revPBE+D3 run on orthorhombic indium monobromide (Cmcm, orthorhombic) finished: cell parameter a = 4.508 Å, cell length b = 12.216 Å, c lattice constant = 4.582 Å [expt.: a = 4.46, b = 12.39, c = 4.73 Å (diffraction, on the paper's own axes)]
r2SCANh run on lithium fluoride finished: top Γ-point phonon frequency ν_max with the long-range dipole-dipole (LO-TO) correction = 667 cm-1, LO phonon frequency at Γ = 667 cm-1 [expt.: zone-centre LO phonon = 662 cm⁻¹ (cubic)]
BLYP run on scheelite-type barium tungsten oxide finished: bulk modulus K = 52 GPa [expt.: bulk modulus = 57 GPa (scheelite, powder x-ray diffraction under pressure)]
rVV10 run on tetragonal Mn15Si26 (I-42d, tetragonal) finished: volume per atom = 12.1 Å³/atom [expt.: volume = 12.18 Å³/atom (diffraction)]